- SnO2 (space group P63mc), sheet, 2 layers: r2SCAN+D3(BJ) mean nearest-neighbor separation 2.094 Å, thickness d from the bottommost to the topmost atom 6.391 Å, mean interlayer d-spacing 4.410 Å
- BeF6Pd (space group R-3): SevenNet-0 (machine-learned potential) bulk elastic modulus 51 GPa
- InAlN2 (space group P3m1), (11-20) surface, 4.9 Å film: PBE0@PBE CBM depth below vacuum 3.8 eV
- BiSb3Se3Te3 (space group Cm), nanosheet, 1 layer: LAK (remark: doubtful) VBM depth below vacuum 4.9 eV
- beta-SrSi2 (space group I41/amd): PET-OMat-S (machine-learned potential) formation energy -0.4 eV per atom; vs experiment: formation enthalpy = -120.9 kJ/mol (298 K, Knudsen effusion mass spectrometry and weight loss)
- CGe3Si (space group Cm): PET-OMat-S (machine-learned potential) formation energy 0.3 eV per atom
- YScInN3 (space group I4mm): SevenNet-0 (machine-learned potential) (remark: without LO-TO splitting) top zone-centre optical mode 522 1/cm
- L12 FeNi3 (space group Pm-3m): DFT-LDA total magnetic moment per atom 1.2 Bohr magnetons per atom; vs experiment: saturation moment per atom = 1.2 μB (Cu3Au type, 0 K, ordered state)
- full-Heusler GeMnRh2: DFT (PBEsol) electronic density of states near the Fermi level (within about 0.2 eV) 0.516 states/eV per atom, average Fermi velocity 3.825 10⁵ m/s, spin polarisation near the Fermi level 6.10 %, largest local magnetic moment (spin contribution) 3.632 μ_B
- Pb3CdS4 (space group R-3m), (11-20) surface, 8.2 Å film: DFT (PBE) VBM depth below vacuum 4.8 eV
- rock-salt HfC (space group Fm-3m), (001) surface, 14.0 Å film: PBE+SOC work function 4.0 eV; vs experiment: HfC (Fm-3m): work function = 4.63 eV
- TiHf2NbC4 (space group C2/m), (010) surface, 6.4 Å film: DFT (PBEsol) work function 3.5 eV
- Bi2Te3, sheet: WC VBM depth below vacuum 5.4 eV
- Ge2Ni2Y (space group I4/mmm), (100)-oriented surface, 6.1 Å film: DFT (PBE) mean nearest-neighbor separation 2.448 Å, film thickness (nucleus to nucleus) 4.431 Å, closest atom–atom distance 2.267 Å
- ordered ScIn0.5Ga0.5O3 (space group R3), cadmium at the gallium position, 1 in 4: r2SCAN meta-GGA net spin magnetisation per cell 1 μ_B, largest local magnetic moment (spin contribution) 0.120 μ_B
- Heusler MnNi2Sb (space group Fm-3m), (110) surface, 6.3 Å film: DFT (PBE) (remark: doubtful: it includes the strain energy of another functional's geometry) E_surf 0.9 J/m²